DFT results

monoclinic ordered TiS1.5Se0.5 in C2/m | r2SCAN+D3(BJ) | electronic density of states near the Fermi level (within about 0.4 eV) 0.224 states/eV per atom
kotulskite (palladium monotelluride) in P6_3/mmc, +2.4% (10-10) biaxial strain, out-of-plane dimension fixed | PBEsol | electron-phonon resistivity at 300 K 28 μΩ·cm [lab value: unstrained PdTe (NiAs-type hexagonal, P63/mmc): resistivity 61.7 μΩ cm (single crystal, 300 K, four-probe resistivity)]
orthorhombic Na3InP2 in Ibam | PBEsol | calculated direct gap Eg,dir 0.814 eV [lab value: Na3InP2 (P21/c): band gap 1.37 eV (powder, UV-Vis reflectance)]
orthorhombic TiTa2W3 in Cmm2 | optB88-vdW | ΔEf 0.0 eV per atom
HfV2InC in P4/mmm | r2SCAN | average volume per atom 15 A^3/atom
hexagonal RbAgS in P-6m2 | MACE-MPA-0 (machine-learned potential) | average volume per atom 28 A^3/atom
tetragonal LaYSn2 in P4/mmm, fixed LaYAl2 cell | HSE06 | electronic density of states near the Fermi level (within about 0.2 eV) 0.964 states/eV per atom | Fermi velocity averaged over the Fermi surface 3.674 10⁵ m/s
hexagonal MnIn in P6/mmm, +2% uniaxial strain parallel to [11-20] | r2SCAN | net magnetization 1.8 μB per atom
Heusler MnRh2Ge in Fm-3m | HSE06 | lowest ω_opt(Γ) (< 0 if imaginary) 178.2 1/cm
monoclinic GaAlB2As3P in Pm | HSE06 | calculated Eg 1.1 eV
tetragonal SrCaNb2N2O4 in I4mm | AM05 | average volume per atom 14 A^3/atom
pseudobrookite-type aluminium titanate | r2SCAN | ΔEf -3.3 eV per atom [lab value: formation enthalpy -2625.5 kJ/mol, or -3.4014 eV/atom (298 K)]